Simulation summary

[DFT (LDA)] rhombohedral Sb3Te2 [R-3m, no. 166]: calculated band gap = 0.0 eV
[HISS] orthorhombic BeHg2Te3 [Cmc2_1, no. 36], (100) facet, film 13.1 angstroms in thickness: calculated band gap = 2.1 eV
[HISS] SrPd2Sb2, film with its surfaces parallel to the (100) planes, thickness of about 14 Å, with substitution of the outermost Pd by Ni: calculated band gap = 0.0 eV
[HISS] tetragonal Pb3Sn2SeTe4 [I4/mmm, no. 139]: calculated band gap = 0.4 eV
[DFT-PBEsol] monoclinic Sc6BiSe3 [P2_1/m, no. 11], (010) facet, film 3.8 angstroms in thickness: calculated band gap = 0.0 eV
[hybrid DFT (HSE06)] orthorhombic Mn3Re3Cd2Ge4 [Cmmm, no. 65]: calculated band gap = 0.0 eV
[HISS] tetragonal Sn5SSe4 [I4/mmm, no. 139], (100) facet, film 8.4 angstroms in thickness: calculated band gap = 1.4 eV
[SG4] orthorhombic Ge2STe [Pmc2_1, no. 26]: calculated band gap = 0.7 eV
[HISS] CdSiPAs [Cc]: calculated band gap = 2.1 eV
[hybrid DFT (HSE06)] tetragonal TiTa8 [I4/mmm, no. 139], (110) facet, film 13.9 angstroms in thickness: calculated band gap = 0.0 eV
[hybrid DFT (HSE06)] rhombohedral perovskite LaGaO3: calculated band gap = 5.5 eV [expt.: LaGaO3 (Pnma): band gap = 4.4 eV]
[HISS] KNCO [R3m], (11-20) surface, 10.4 Å film: calculated band gap = 6.1 eV
[DFT-PBEsol] hexagonal Co3Al [P-6m2, no. 187], (11-20) facet, film 7.7 angstroms in thickness: calculated band gap = 0.0 eV
[HISS] monoclinic Mn2TiSe4 [Cm, no. 8], (010) facet, film 8.7 angstroms in thickness: calculated band gap = 0.0 eV
[DFT (r2SCAN)] Ti7Sn4 [R-3m], (10-11) surface, 9.5 Å film: calculated band gap = 0.0 eV
[DFT (r2SCAN)] tetragonal FeRh2Al3 [P4/mmm, no. 123], (110) facet, film 8.3 angstroms in thickness: calculated band gap = 0.0 eV
[hybrid DFT (HSE06)] Fe3PtNi4 [P-1]: calculated band gap = 0.0 eV
[hybrid DFT (HSE06)] orthorhombic Pu2Pt [Pnma, no. 62]: calculated band gap = 0.0 eV
[AM05] cubic Ba2ZrTaO6 [Fm-3m, no. 225]: calculated band gap = 0.0 eV
[DFT-PBEsol] cubic SnSSe [F-43m, no. 216]: calculated band gap = 0.5 eV [expt.: SnSSe (alloy, P-3m1): band gap = 1.59 eV (nanostructure, diffuse reflectance)]
[hybrid DFT (HSE06)] orthorhombic WSnS4 [Pmmn, no. 59], 2D sheet, 1-layer slab: calculated band gap = 0.0 eV
[HISS] Sc2Zr3Ni2 [C2/m]: calculated band gap = 0.0 eV
[PBEsol+DMFT] tetragonal Ni8P [I4/mmm, no. 139], (101) facet, film 9.4 angstroms in thickness: calculated band gap = 0.0 eV
[hybrid DFT (HSE06)] MgPtIn [I4mm], (100) surface, 5.2 Å film: calculated band gap = 0.0 eV
[r2SCAN+rVV10] tetragonal WRuNi2 [I-4m2, no. 119], (100) facet, film 3.7 angstroms in thickness: calculated band gap = 0.0 eV
[HSE12s+SOC] orthorhombic La2PtPd2 [Immm, no. 71], (001) facet, film 8.0 angstroms in thickness: calculated band gap = 0.0 eV
[HISS+SOC] orthorhombic LuBiO3 [Pnma, no. 62]: calculated band gap = 4.1 eV
[HISS+SOC] monoclinic Ag2HgGeS3Se [Cm, no. 8], (010) facet, film 11.9 angstroms in thickness: calculated band gap = 2.2 eV
[HSE06+D3] orthorhombic Ga2Te5 [Cmc2_1, no. 36], 2D sheet, 1-layer slab: calculated band gap = 1.6 eV [expt.: Ga2Te5 (I4/m): smallest direct gap = 1.36 eV (film, optical absorption corrected for scattering)]
[DD-RSH-CAM] cubic BaGa2O4 [Fd-3m, no. 227]: calculated band gap = 4.2 eV
[HSEsol] tetragonal PdAsO4 [I4_1md, no. 109], (110) facet, film 6.9 angstroms in thickness: calculated band gap = 0.0 eV
[PBEsol+DMFT] triclinic Pt2NiPdS8 [P-1, no. 2]: calculated band gap = 0.0 eV